First-principles data

DFT-PBE gives ferroelectric lithium tantalate in R3c a lattice parameter along the a axis of 5.192 angstrom and a unit-cell parameter c of 13.92 angstrom. In experiments on LiTaO3 (R3c), a = 5.148, c = 13.767 Å (single crystal, single-crystal XRD).

DFT-PBEsol gives Ni2TlS2 in I4/mmm a lattice parameter along the a axis of 3.718 angstrom, a unit-cell parameter c of 12.54 angstrom, a volumetric mass density of 7.397 g cm⁻³, a mean nearest-neighbor separation of 2.426 angstrom and a separation of the closest pair of atoms of 2.218 angstrom. When it is measured, a = 3.792 Å (X-ray diffraction).

PBE+D3(BJ) predicts that TaMoS2Se2 in P3m1 has a lattice parameter along the a axis of 3.290 angstrom and a unit-cell parameter c of 12.34 angstrom.

DFT-PBEsol gives Al substituting for Si (site 2 of 4) in Ni3IrSi4 in Pm (25% Al) a lattice parameter along the a axis of 5.557 angstrom, a b lattice parameter of 3.009 angstrom, a unit-cell parameter c of 5.976 angstrom, a mean dopant-site bond length (CN = 8) of 2.495 angstrom and a relative variation of the volume per atom of 0.082 %.

DFT (r2SCAN) gives Cl replacing S in erlichmanite (osmium disulfide) (site fraction 1/32) a lattice parameter along the a axis of 5.647 angstrom, a mean dopant-site bond length (CN = 4) of 2.449 angstrom and a relative variation of the volume per atom of 0.446 %.

DFT-PBEsol gives FeCoNi in P3m1 a lattice parameter along the a axis of 2.456 angstrom and a unit-cell parameter c of 6.094 angstrom.

DFT-PBEsol predicts that a substitutional W impurity in niobium metal (Nb) (site fraction 1/32) has a lattice parameter along the a axis of 3.268 angstrom, a mean dopant-site bond length (CN = 8) of 2.799 angstrom and a relative variation of the volume per atom of -0.394 %.

rVV10 predicts that SnGe3Se3Te in Pm has a lattice parameter along the a axis of 4.530 angstrom, a b lattice parameter of 4.119 angstrom and a unit-cell parameter c of 11.73 angstrom.